Computed values

Formula	Symmetry	System	Functional	Result	expt.
Ta2Se3	P2_1/m	(100) in-plane biaxial strain of -1.5%	r2SCAN	lattice constant a 6.660 Å; lattice constant b 3.374 Å; lattice constant c 9.131 Å; density 9.987 g/cm³; mean distance to the nearest neighbour 2.568 Å; shortest distance from Se to its first shell of neighbours 2.515 Å	Ta2Se3 (P21/m): a = 6.495, b = 3.408, c = 9.206 Å (cell quoted from ICSD 42982, on the paper's own axes); unstrained Ta2Se3 (Mo2S3 type, P21/m): density 10.04 g/cm³ (X-ray density, X-ray diffraction)
TaNb3P4	P21/m	at 3 GPa	WC	density of states within about 0.4 eV of the Fermi level 0.575 states/eV per atom	-